Computed values

Calculations on monoclinic lanthanum monosilicate (La2SiO5) (C2/c, no. 15) (+1.5% biaxial strain in the (001) plane) with DFT-r2SCAN yield a theoretical smallest direct gap of 4.486 eV.
With DFT-r2SCAN, we obtain for monoclinic Sr3MoS6 (C2/m, no. 12) a theoretical smallest direct gap of 0.279 eV.
Calculations on K3SbO4 (P-43n) (on the lattice of Ag3SbO4) with DFT-HSE06 yield a theoretical smallest direct gap of 5.088 eV.
Calculations on SiO2 (P21) (+4.5% shear strain between [100] and [010]) with DD-PBE0 yield a theoretical smallest direct gap of 10.29 eV. In the lab, unstrained SiO2 (P42/mnm) shows an optical gap of 8.75 eV (single crystal, 290 K, optical absorption threshold).
With SOGGA11-X, we obtain for N3Cl (Cmc21) (at 4 GPa) a theoretical smallest direct gap of 5.596 eV.
With DFT-r2SCAN, we obtain for rhombohedral LiF2H (R-3m, no. 166) a theoretical smallest direct gap of 9.450 eV.
Calculations on rhombohedral SrLa2SnO6 (R3, no. 146) with GW (G0W0@r²SCAN) yield a theoretical smallest direct gap of 5.724 eV.
With HISS, we obtain for cubic barium zirconium oxide (Pm-3m, no. 221) a theoretical smallest direct gap of 5.855 eV. As measured, it has a smallest direct gap of 4.86 eV (cubic perovskite, UV-visible transmittance).
Calculations on fcc argon (Fm-3m, no. 225) with DFT-r2SCAN yield a theoretical smallest direct gap of 9.506 eV. Measurements on it find a band gap of 14.2 eV (exciton series limit in absorption and reflection).
Calculations on triclinic C10H3Br2Cl2IN2 (P1, no. 1) (at 1 GPa) with DFT (LDA) yield a theoretical smallest direct gap of 2.935 eV.
With DSH, we obtain for cubic barium aluminum niobate (Ba2AlNbO6) (Fm-3m, no. 225) a theoretical smallest direct gap of 5.587 eV.
Calculations on tetragonal Na2MgGeS4 (I-42m, no. 121) with DFT-r2SCAN yield a theoretical smallest direct gap of 2.968 eV.
With HSE12, we obtain for tetragonal ZrTiFe2Ir2In2 (P-4m2, no. 115) a theoretical smallest direct gap of 1.530 eV.
Calculations on trigonal zinc monoxide (ZnO) (P3m1, no. 156) with DD-RSH-CAM yield a theoretical smallest direct gap of 3.246 eV and a median of the optical transition energies of 11.34 eV. In the lab, ZnO (adamantine, P63mc) shows a band gap of 3.3 eV (300 K).
With MN12-SX, we obtain for trigonal ScGe2InTe5 (P3m1, no. 156) (on the lattice of ScGe2BiTe5) a theoretical smallest direct gap of 1.047 eV.
With SCAN0, we obtain for cubic Ga4As3Bi (P-43m, no. 215) a theoretical smallest direct gap of 1.003 eV.
Calculations on orthorhombic CdMg3O4 (Pmm2, no. 25) with DFT-HSE06 yield a theoretical smallest direct gap of 3.310 eV and a median of the optical transition energies of 10.36 eV.
With WC, we obtain for monoclinic Sn3Ge3STe5 (Cm, no. 8) a theoretical smallest direct gap of 0.306 eV.
Calculations on monoclinic C2ZnN2S2 (C2/m, no. 12) (at 0.5 GPa) with DSH yield a theoretical smallest direct gap of 4.549 eV.
With DFT-r2SCAN, we obtain for orthorhombic lanthanum sesquioxide (La2O3) (Pnma, no. 62) a theoretical smallest direct gap of 3.166 eV. Experimentally, La2O3 (C-form, Ia-3) has an optical gap of 5.6 eV (film, onset of strong absorption, UV absorption edge).
Calculations on orthorhombic Al2PAs (Pmn2_1, no. 31) (+2.4% uniaxial strain along [010]) with DFT-HSE06 yield a theoretical smallest direct gap of 2.394 eV and a hole effective mass (harmonic mean over directions) of 0.379 mₑ.
Calculations on monoclinic C10H10Br4N2Zn (P2_1/c, no. 14) (on the lattice of C10H10Cl4N2Zn) with CAM-B3LYP yield a theoretical smallest direct gap of 5.719 eV.
Calculations on orthorhombic Pb4SSe2Te (F222, no. 22) with DFT-PBEsol yield a theoretical smallest direct gap of 0.192 eV.
Calculations on 15R-zinc monosulfide (+2.25% shear strain between [1-100] and [11-20]) with DFT-HSE06 yield a theoretical smallest direct gap of 3.396 eV. In experiments on unstrained ZnS (zincblende, F-43m), the band gap is 3.68 eV (300 K).